Compound & Space group & System & Method & Remark & Result & measured \\
\hline
rhombohedral Ba$_2$CuO$_2$Br & R$\bar{3}$m, no. 166 & - & GGA-PBE & - & volume 27 Å³/atom & volume = 25.94 Å³/atom (diffraction) \\
orthorhombic K$_4$CuNiS$_4$ (potassium copper nickel sulfide) & I222, no. 23 & - & r²SCAN & - & volume 25 Å³/atom & - \\
pyrargyrite (Ag3SbS3) & R3c & - & r²SCAN & - & density 5.63 g/cm³; energy above competing phases 9 meV/atom; cohesive energy 3.07 eV/atom & density = 5.8 g/cm³ (pyrargyrite, specific gravity) \\
monoclinic Ca2LaRuO6 & P21 & - & r²SCAN & - & largest atomic moment 1.55 μB; magnetisation 0.00 T; lead of parallel spins over the best other order -15 meV per magnetic atom & - \\
trigonal Mn$_3$TiTe$_4$ (manganese titanium telluride) & P$\bar{3}$m1, no. 164 & - & r²SCAN & - & density 6.14 g/cm³; cohesive energy 3.53 eV/atom & - \\
tetragonal SrMoF$_4$ (strontium molybdenum fluoride) & I4/mcm, no. 140 & - & r2SCAN+U & the magnetic order is undecided & magnetic moment 0.7 μB/atom & - \\
hexagonal LiSrAs (lithium strontium arsenide) & P$\bar{6}$2m, no. 189 & - & r2SCAN with spin-orbit coupling & - & valley splitting of the valence edge in r2SCAN 0.000 meV & - \\
monoclinic Cu$_2$O(SeO$_4$) & C2/m, no. 12 & - & r²SCAN & - & largest atomic moment 0.63 μB; magnetisation 0.00 T & - \\
hexagonal NaBH$_4$ & P6$_3$mc, no. 186 & - & GGA-PBE & - & computed least direct gap 6.40 eV & - \\
monoclinic Mn$_5$Cl$_8$ (manganese chloride) & C2/m, no. 12 & - & r2SCAN+U+rVV10 & - & magnetic moment 0.0 μB/atom & - \\
tetragonal Mn-Au compound Mn$_2$Au & I4/mmm, no. 139 & double counting: fixed, kelvin: 600 & PBEsol+DMFT at 600 K with a fixed double counting & - & magnetic ions' share of the states at the poorer edge of the gap by DMFT, taken as 0 if there is no gap or a wide band sets it 0.0 % & - \\
(C3H4N2)(C2N2S4) & P1 & - & r2SCAN+D3 & - & density 1.59 g/cm³ & - \\
hexagonal Yb-Pb compound Yb$_5$Pb$_3$ & P6$_3$/mcm, no. 193 & - & r²SCAN & - & magnetic moment 0.2 μB/atom & - \\
orthorhombic Ca$_2$Tb$_3$GaSi$_2$ (calcium terbium gallium silicide) & Cmcm, no. 63 & - & r²SCAN & - & volume 26 Å³/atom & - \\
C3S2 & Cmce & - & HSE06 & - & computed band gap 2.4 eV & - \\
orthorhombic Ir-In compound IrIn$_2$ & Fddd, no. 70 & - & GGA-PBE & - & volume 21 Å³/atom & - \\
tetragonal Sr$_4$Bi$_2$O (strontium bismuth oxide) & I4mm, no. 107 & - & r2SCAN+rVV10 & - & density 5.96 g/cm³; energy above competing phases -72 meV/atom; cohesive energy 3.98 eV/atom & - \\
hexagonal Na$_2$BeNF & P6$_3$/mmc, no. 194 & - & r²SCAN & - & formation energy -1.6 eV/atom & - \\
tetragonal PdIn$_2$S$_4$ (palladium indium sulfide) & I4/m, no. 87 & - & r2SCAN+rVV10 & - & magnetic moment 0.0 μB/atom & - \\
tetragonal Ba$_2$Mn$_2$PdSb$_4$ (barium manganese palladium antimonide) & P4mm, no. 99 & - & r²SCAN & - & largest atomic moment 4.21 μB; magnetisation 0.00 T; size of the spin polarisation at Fermi level 0.0 %; lead of parallel spins over the best other order -234.4 meV per magnetic atom & - \\
orthorhombic Cs2AuAlAs2 & Ibam & - & r²SCAN & - & formation energy -0.6 eV/atom & - \\
monoclinic TlBrF$_2$ & C2/m, no. 12 & - & optB86b-vdW & - & density 6.17 g/cm³; energy above competing phases 52 meV/atom & - \\
monoclinic Na$_2$MnTeO$_6$ & P2$_1$/c, no. 14 & - & r²SCAN & - & formation energy -1.6 eV/atom & - \\
Li3Al & Cmcm & no spin & GGA-PBE & - & volume 17 Å³/atom & - \\